Computed values

Calculations on Na2OsCl6 (R-3) with optPBE-vdW yield a mean atomic volume of 24 Å³/atom.
With LDA, we obtain for cubic Li₃SeH (Pm3̄m) a mean atomic volume of 12 Å³/atom.
Calculations on CaTiPb2O6 (P4mm) (-0.75% biaxial strain in the (001) plane) with r2SCAN yield a mean atomic volume of 14 Å³/atom.
Calculations on triclinic C₆H₈Cl₆Cu₂N₄ (P1̄) (-0.8% (001) biaxial strain) with rVV10 (remark: not the ground state) yield a mean atomic volume of 13 Å³/atom. Measurements on unstrained C6H8Cl6Cu2N4 (P-1) find a volume of 13.16 Å³/atom (293 K, diffraction).
Calculations on hexagonal FeCo₄Mn (P6/mmm) with PBEsol yield a mean atomic volume of 11 Å³/atom.
With r2SCAN, we obtain for tetragonal TaNb₂Si₂ (P4/mbm) (+0.8% (110) biaxial strain) a mean atomic volume of 16 Å³/atom.
With HSE12s, we obtain for Au2SbSe (R-3m) a mean atomic volume of 22 Å³/atom.
With PET-OMat-S (machine-learned potential), we obtain for rhombohedral BaSrRhGe (R3m) (-1% (0001) biaxial strain) a mean atomic volume of 35 Å³/atom.
With MACE-MPA-0 (machine-learned potential), we obtain for trigonal AuPd₂InSn₄ (P3̄m1) a mean atomic volume of 23 Å³/atom.
Calculations on Ta2VWC3 (Cm) with PET-OMat-S (machine-learned potential) yield a mean atomic volume of 12 Å³/atom.
Calculations on orthorhombic ScOCl (Pmmn) with rev-vdW-DF2 yield a mean atomic volume of 19 Å³/atom.
With r2SCAN, we obtain for RbAgSiCl6 (P312) (at 1 GPa) a mean atomic volume of 28 Å³/atom.
With SevenNet-0 (machine-learned potential), we obtain for cubic Cd₆TiO₈ (Fm3̄m) a mean atomic volume of 14 Å³/atom.
Calculations on orthorhombic CdSnSb₂ (Amm2) with PET-OMat-S (machine-learned potential) yield a mean atomic volume of 37 Å³/atom.
With PBEsol, we obtain for tetragonal HfSiS (P4/nmm) a mean atomic volume of 16 Å³/atom. In experiments on it, the volume is 16.52 Å³/atom (diffraction).
Calculations on tetragonal HfCu₂Zn (P4/mmm) with HSE06 yield a mean atomic volume of 15 Å³/atom.
Calculations on monoclinic VHg (P2₁/m) with SCAN+rVV10 yield a mean atomic volume of 17 Å³/atom.
With PBEsol, we obtain for rhombohedral Ba₂CaB₂O₆ (R3̄m) a mean atomic volume of 14 Å³/atom. Experimentally, Ba2CaB2O6 (C2/m) has a volume of 13.76 Å³/atom (diffraction).
With PBE+U, we obtain for hexagonal Cs₂KV₂F₉ (P6₃/mmc) a mean atomic volume of 19 Å³/atom.
With HSE06+D3(BJ), we obtain for 1T-NbS2 (P-3m1) (at 0.5 GPa) a mean atomic volume of 18 Å³/atom.
Calculations on trigonal Hf₄Si₂CN (P3̄m1) with optB88-vdW yield a mean atomic volume of 15 Å³/atom.
Calculations on V2AgTe4 (P3m1) with r2SCAN+rVV10 yield a mean atomic volume of 26 Å³/atom.
With r2SCAN+D4, we obtain for orthorhombic CS₂ (Cmce) (under 4 GPa pressure) a mean atomic volume of 20 Å³/atom.
With PBEsol, we obtain for tetragonal Ta₂WFe (P4/mmm) (alternating spin-up and spin-down (100) planes) a mean atomic volume of 15 Å³/atom.